orthorhombic Na6CS [No. 47], under an applied pressure of 3 GPa by PBEsol -> distance from sodium to the furthest atom in its first coordination sphere 3.014 Å, ΔV/V0 -11.00 %
GeSi2O6 [C2], +2% uniaxial strain along [001], other dimensions held by PBE -> electron effective mass 0.64 m_e
BaMnSb2 [I4/mmm], at 0.5 GPa by PBE0 -> maximum spin magnetic moment on a single atom 4.286 μ_B [observed: BaMnSb2 (I4/mmm): ordered moment 3.95 μB (for Mn, at 4 K, by neutron diffraction, on a single crystal)]
BiVC2 [P63mc] by r2SCAN+rVV10 (remark: doubtful: the gap is so narrow that the bands may be inverted) -> harmonic mean of the directional hole effective masses 0.443 m_e
Hf3Se5Te, sheet by PW91 -> computed energy band gap 0.26 eV
rock-salt hafnium(IV) carbide [No. 225] by AM05 -> V/N 12.2 Å^3/atom
manganese gallium sulfide, sheet, biaxially strained in plane by +0.75% by PBE -> magnetic moment per atom 0.63 Bohr magnetons per atom
monoclinic TaSnPt2Te8 [No. 10], -0.75% isotropic strain within the (001) plane by r2SCAN+D3(BJ) -> V/N 27.6 Å^3/atom
B2 cobalt monoaluminide [No. 221] by PET-OMat-S (machine-learned potential) -> V/N 11.6 Å^3/atom
orthorhombic ordered Hf0.5Ti0.5Ge [No. 51] by MACE-MPA-0 (machine-learned potential) -> shear modulus (VRH average) 29.27 GPa, E_Hill 81.62 GPa, νH 0.394, longitudinal wave speed cL in a polycrystal 4.370 km/s, transverse wave speed cT in a polycrystalline solid 1.825 km/s, Debye temperature ΘD from the average sound velocity 236.5 K
rhombohedral ordered AlAs0.5Sb0.5 [No. 160], +1.5% biaxial strain in (0001), no Poisson relaxation by r2SCAN -> energy difference ΔE with respect to the unstrained lattice 5.480 meV per atom, average in-plane stress (tensile positive) 2.199 GPa
orthorhombic PbTiO4 [No. 65] by SevenNet-0+D3(BJ) (machine-learned potential) -> formation energy per atom -1.96 eV atom⁻¹
GaP [R-3m], +1% biaxial strain in the (11-20) plane by PBEsol -> computed minimum direct band gap 1.104 eV [observed: unstrained GaP (F-43m): smallest direct gap 2.78 eV (E0 end point of the alloy series)]
trigonal VMoSTe3 [No. 156] by PBE (remark: doubtful: it includes the strain energy of another functional's geometry) -> formation energy per atom -0.42 eV atom⁻¹
rock-salt rubidium bromide by PBEsol+D3 -> computed energy band gap 4.36 eV [observed: band gap 7.4 eV (rocksalt)]
rock-salt strontium monosulfide, ε = +3% along [001], all other strain components zero by WC (remark: doubtful) -> electron effective mass 0.40 m_e